Computed values

Experimentally, TaBiBa2O6 (R-3) has a band gap of 3.2 eV (film, 40 nm, optical absorption). Calculations on TaBiBa2O6 in C2/m, No. 12 (-1% biaxial strain in the (001) plane) with PBE0@PBE yield a computed energy band gap of 4.13 eV.
With DFT-PBE, we obtain for Ni4Re in I4/m, No. 87 a computed energy band gap of 0.00 eV.
Calculations on a two-dimensional crystal of Sn2SSe with AM05 yield a computed energy band gap of 1.13 eV.
Calculations on HgMgSe2 in P3m1, No. 156 with DFT-PBE yield a computed energy band gap of 0.39 eV.
With DFT-PBE, we obtain for ZrHfGe2O8 in C222, No. 21 a computed energy band gap of 2.79 eV.
Calculations on Ge4HfSnO8 in P2/m, No. 10 with PBE0@PBE yield a computed energy band gap of 3.03 eV.
With WC, we obtain for NbBSi2 in R3m, No. 160 (+3% biaxial strain in the (0001) plane, other dimensions held) a computed energy band gap of 0.00 eV.
With HSE06@PBE, we obtain for Pb3SnSe3Te in P4mm, No. 99 (remark: doubtful: the step to a band edge, which was taken from another method's bands, may not hold here) a computed energy band gap of 0.00 eV.
Calculations on WTiS4 in Imma (at 15 GPa) with GFN1-xTB (tight binding) yield a computed energy band gap of 0.00 eV.
Calculations on Li2ClI in R-3m (-3.6% biaxial strain in the (10-10) plane) with HSE06@PBE yield a computed energy band gap of 4.09 eV.
Experimentally, Cs2SnCl6 (Fm-3m) has a band gap of 3.9 eV (vacancy-ordered double perovskite). With SCAN, we obtain for vacancy-ordered double perovskite Cs2SnCl6 in Fm-3m a computed energy band gap of 3.09 eV.
Calculations on GeHfO3 in Pm-3m, No. 221 (on the lattice of GeTiO3) with DFT-r2SCAN yield a computed energy band gap of 2.18 eV.
In experiments on CuI (zincblende, F-43m), the band gap is 3.1 eV. With GFN1-xTB (tight binding), we obtain for wurtzite CuI a computed energy band gap of 2.70 eV.
Calculations on α-BeCl2 with HSE06@PBE yield a computed energy band gap of 7.86 eV.
With HSE06@PBE, we obtain for LiNO3 in R-3c, No. 167 (+1.5% uniaxial strain along [11-20]) a computed energy band gap of 5.22 eV.
Calculations on Sc4YN5 in R-3m, No. 166 (-3% biaxial strain in the (0001) plane) with DFT (LDA) yield a computed energy band gap of 0.00 eV.